orthorhombic lead hafnium oxide (Cmcm, orthorhombic) by hybrid DFT (HSE06) -> computed E$_{g}$ 3.51 eV [measured: PbHfO3 (perovskite, Pbam): band gap 3.4 eV (optical measurement)]
orthorhombic mercuric sulfide (Pnma, orthorhombic) by hybrid DFT (HSE06) -> computed E$_{g}$ 2.38 eV [measured: HgS (P3121): band gap 2.1 eV (red form)]
hexagonal Re$_{3}$N (P$\bar{6}$m2, hexagonal), NSP calculation by DFT (r2SCAN) -> computed E$_{g}$ 0.00 eV
tetragonal AlNaS$_{2}$ (I4/mcm, tetragonal) by hybrid DFT (HSE06) -> computed E$_{g}$ 4.39 eV
CaY2ThTe6 (P21/m) by hybrid DFT (HSE06) -> computed E$_{g}$ 1.68 eV
tetragonal Cs$_{2}$N$_{3}$Br (P4/mbm, tetragonal) by hybrid DFT (HSE06) -> computed E$_{g}$ 5.27 eV
SrBiO2Cl (I41/amd) by r2SCAN+rVV10 -> computed E$_{g}$ 3.79 eV [measured: SrBiO2Cl (Cmcm): band gap 3.5 eV (powder)]
monoclinic Rb$_{2}$SF$_{6}$ (C2/m, monoclinic) by hybrid DFT (HSE06) -> computed E$_{g}$ 6.28 eV
rhombohedral BiRbCs$_{2}$F$_{6}$ (R3, rhombohedral) by DFT (PBEsol) -> computed E$_{g}$ 4.87 eV
Fe2TiO5 (C2/c) by hybrid DFT (HSE06) -> computed E$_{g}$ 3.45 eV [measured: Fe2TiO5 (Cmcm): band gap 2.2 eV]
SbSiTe3 (#148) by hybrid DFT (HSE06) -> computed E$_{g}$ 0.92 eV [measured: band gap 0.6 eV (powder, optical absorption edge)]
rhombohedral Au$_{3}$Na$_{2}$CsAs$_{2}$ (R$\bar{3}$m, rhombohedral) by r2SCAN+rVV10 -> computed E$_{g}$ 0.45 eV
tetragonal Ni$_{4}$AgRbSe$_{4}$ (P4/mmm, tetragonal) by r2SCAN+rVV10 -> computed E$_{g}$ 0.00 eV
hexagonal SnLiN (P6$_{3}$mc, hexagonal) by vdW-DF-cx -> computed E$_{g}$ 0.86 eV
orthorhombic BaHAt (Pnma, orthorhombic) by G0W0 with spin-orbit coupling -> computed E$_{g}$ 4.37 eV
orthorhombic MoWB (Cmcm, orthorhombic) by DFT (r2SCAN) -> computed E$_{g}$ 0.00 eV
monoclinic Hf$_{4}$Lu$_{2}$O$_{11}$ (Cm, monoclinic) by hybrid DFT (HSE06) -> computed E$_{g}$ 6.02 eV
tetragonal PdRb$_{2}$I$_{4}$ (P4/mmm, tetragonal) by HSE06 with spin-orbit coupling -> computed E$_{g}$ 1.67 eV
K4OCl2 (I4/mmm) by hybrid DFT (HSE06) -> computed E$_{g}$ 2.19 eV
monoclinic Na$_{2}$GeSe$_{3}$ (Cc, monoclinic) by r2SCAN+rVV10 -> computed E$_{g}$ 1.35 eV [measured: Na2GeSe3 (P21/c): band gap 2.6 eV (absorption edge in optical transmission)]
triclinic LuMoO$_{5}$H (P$\bar{1}$, triclinic) by DD-r2SCANH with spin-orbit coupling -> computed E$_{g}$ 5.95 eV
orthorhombic MoMgLi$_{6}$O$_{6}$F$_{2}$ (Immm, orthorhombic) by hybrid DFT (HSE06) -> computed E$_{g}$ 3.73 eV
orthorhombic AgNa$_{2}$Sb (Cmcm, orthorhombic) by hybrid DFT (HSE06) -> computed E$_{g}$ 1.06 eV
CeSc3(BO3)4 (R32) by DFT (r2SCAN) -> computed E$_{g}$ 1.09 eV
orthorhombic CuYBaS$_{3}$ (Cmcm, orthorhombic) by r2SCANh -> computed E$_{g}$ 2.05 eV
GaBrCl2 (C2/m) by rev-vdW-DF2 -> computed E$_{g}$ 3.34 eV
rhombohedral AlSbTe (R3, rhombohedral) by DD-r2SCANH with spin-orbit coupling -> computed E$_{g}$ 2.49 eV
tetragonal SrCs$_{2}$Br$_{2}$Cl$_{2}$ (I4/mmm, tetragonal) by HSEsol -> computed E$_{g}$ 5.65 eV
rhombohedral GaZnSbTe (R3m, rhombohedral) by hybrid DFT (HSE06) -> computed E$_{g}$ 1.31 eV
orthorhombic ScLiRb$_{2}$Sb$_{2}$ (Pccm, orthorhombic) by hybrid DFT (HSE06) -> computed E$_{g}$ 1.48 eV
cubic Pt$_{3}$LiO$_{4}$ (P$\bar{4}$3n, cubic), NSP calculation by DFT (r2SCAN) -> computed E$_{g}$ 0.00 eV
tetragonal NiYb$_{2}$H$_{6}$ (I4/mmm, tetragonal) by DFT (r2SCAN) -> computed E$_{g}$ 0.00 eV